Calculated properties

SnC2O6 [C2] by vdW-DF-cx => mh* (harmonic average over directions) 2.086 m₀
cubic GaAs by PBE => V/N 24.0 Å^3/atom; vs measured: volume 22.59 Å³/atom (diffraction)
CuS [F-43m] by r2SCAN => DOS within ~0.2 eV of EF 0.800 states/eV per atom, average Fermi velocity 5.019 10⁵ m/s, modulus of rigidity (Hill average) 17.85 GPa, VRH Young's modulus 50.33 GPa, C11 105.8 GPa, C12 87.06 GPa
GaAlN2 [P3m1], -0.5% uniaxial strain along [1-100] by SevenNet-0 (machine-learned potential) => strain-induced change in total energy 0.230 meV per atom, uniaxial stress (tension positive) -1.315 GPa
CoYO3 [R3c] by revPBE (remark: doubtful: the gap is so narrow that the bands may be inverted) => me* 3.88 m₀
InAgAsCl [P3m1], -1% biaxial strain in the (0001) plane by BLYP => V/N 30.9 Å^3/atom
NbBiCl8 [C2/m] by PBE+D3(BJ) => mass density 3.512 g/cc, ⟨dNN⟩ 2.432 Å, a-axis length 11.54 Å, b-axis lattice constant 7.797 Å, cell parameter along the c axis 8.290 Å, conventional unit-cell parameter β 132.0 °
AgNiIn2 [F-43m] by PBEsol => softest optical mode frequency at q = 0 (negative if unstable) 59.40 cm⁻¹